compound & space group & system & observed & functional & volume per atom [A^3/atom] \\
\hline
Cd3Y & Fm-3m & external pressure of 3 GPa & Cd3Y (Fm-3m) at ambient pressure: volume 25.45 Å³/atom (diffraction) & PET-OMat-S (machine-learned potential) & 22.1 \\
In2GaP2As & P3m1 & +1% biaxial strain in the (10-10) plane & - & GFN1-xTB (tight binding) & 25.3 \\
Ga4TeSe3 & P3m1 & -2% biaxial strain in the (0001) plane & - & RPBE+D3 & 26.2 \\
HfSiC2 & P3m1 & P3m1 order with 38% unlike pairs & - & PBEsol & 13.0 \\
CGeSiZr & P3m1 & - & - & PET-OMAD-S (machine-learned potential) & 18.1 \\
C8MoSi7 & R3m & uniaxially strained by -0.5% along [0001] & - & PBEsol & 10.6 \\
Co3Pt2W5 & P4/mmm & - & - & PET-OMat-S (machine-learned potential) & 14.1 \\
Hg2S4SeZn3 & R3m & - & - & PBEsol & 22.2 \\
C5Pb2Si3 & R3m & - & - & PBE & 13.5 \\
PtOS & P4/nmm & - & - & WC & 12.6 \\
HfO6Pb2Ti & P4/mmm & - & - & PBEsol & 13.0 \\
Pb2HfZrO6 & P4mm & -0.8% biaxial strain in the (110) plane & - & r2SCAN & 14.2 \\
cubic Rb2S & - & - & volume 37.31 Å³/atom (diffraction) & SevenNet-0 (machine-learned potential) & 40.1 \\
PbSb2O6-type O6Sb2Sr & - & - & volume 14.35 Å³/atom (294 K, diffraction) & PET-OMat-S (machine-learned potential) & 15.1 \\
Ge2SiN4 & I-42d & - & - & PET-OMAD-S+D3(BJ) (machine-learned potential) & 10.6 \\
O6PbSn2Sr & P-6m2 & - & - & SevenNet-l3i5 (machine-learned potential) & 15.8 \\
CdGa2Pb2 & Cmmm & - & - & r2SCAN+D3(BJ) & 25.3 \\
CIn2Te & R3m & - & - & PBEsol & 24.4 \\
AuZr & Pm-3m & - & - & LDA & 19.0 \\
Mo5RuAl2 & P-4m2 & +1.6% biaxial strain in the (110) plane & - & PBEsol & 15.0 \\
N5Sc4Y & Immm & -0.8% isotropic strain within the (001) plane & - & r2SCAN & 12.0 \\
MgO8Sb2Si & Amm2 & - & - & r2SCAN & 12.5 \\
CGe2Si3 & P3m1 & -3% isotropic strain within the (0001) plane & - & PBEsol & 16.7 \\
InN2Sc & R3m & - & - & PBE & 15.3 \\